Calculated properties

ScAlN2 (space group R-3m, no. 166) (+2% biaxial strain in the (11-20) plane) was studied in PW91, where its calculated direct band gap equals 2.515 eV.
Within GGA-PBEsol, Ge3Si5 (space group Cm) (+1.5% uniaxial strain along [100]) (remark: doubtful: the gap is so narrow that the bands may be inverted) is found to have a reciprocal of the direction-averaged inverse hole effective mass of 0.143 mₑ.
Within GGA-PBE, NaCl-type SnAs is found to have a mean Fermi velocity ⟨vF⟩ of 13.90 10⁵ m/s.
C14 TiFe2 (-4.5% biaxial strain in the (0001) plane) was studied in EAM (force field), where its strain energy equals 62.09 meV per atom and its average in-plane stress (tensile positive) equals -17.88 GPa.
MnAs (space group Pnma, no. 62) was studied in GGA-PBEsol, where its D(E) averaged from about 0.2 eV below to about 0.2 eV above EF equals 0.552 states/eV per atom, its DOS spin polarization near EF equals -35.89 % and its maximum local spin moment equals 1.678 μB. As measured, MnAs (NiAs type, P63/mmc) has an ordered moment of 3.5 μB (powder, for Mn, 130 K, magnetic form factor extrapolated to zero scattering vector, neutron diffraction).
Within GGA-PBEsol, GaY2BAs4 (space group Pm) is found to have a calculated density of 5.319 g cm⁻³, an average nearest-neighbor distance ⟨dNN⟩ of 2.368 Å, a unit cell dimension a of 5.703 Å, a b-axis length of 3.817 Å, a c-axis length of 8.004 Å and an angle between the a and c axes of the conventional cell of 91.25 °.
Within GGA-PBEsol, LiCuO (space group Cmcm, no. 63) is found to have a formation energy of -1.1 eV atom⁻¹. Measurements on LiCuO (I4/mmm) find a formation enthalpy of -391.1 kJ/mol (powder, 298 K, HCl solution calorimetry at room temperature).
Within GGA-PBE, RuCoSi4 (space group R-3m) (remark: doubtful: it includes the strain energy of another functional's geometry) is found to have a formation energy of -0.3 eV atom⁻¹.
HfVN2 (space group P4/mmm, no. 123) (on the lattice of HfNbN2) was studied in GGA-PBEsol, where its average nearest-neighbor distance ⟨dNN⟩ equals 2.217 Å and its mean distance between the vanadium site and the 6 closest atoms equals 2.218 Å.
Within MACE-MPA-0 (machine-learned potential), HfZrTi2O8 (space group P422) (-4.5% uniaxial strain along [110]) is found to have a volume per atom of 11 Å³ per atom.
Within PBE+D3(BJ), B4SbP3 (space group P-43m) (+1% biaxial strain in the (110) plane) is found to have a reciprocal of the direction-averaged inverse hole effective mass of 0.290 mₑ.
ZrHf3Si4 (space group Cmc2_1, no. 36) (Cmc21 order with 40% unlike pairs) was studied in GGA-PBEsol, where its formation energy equals -0.9 eV atom⁻¹.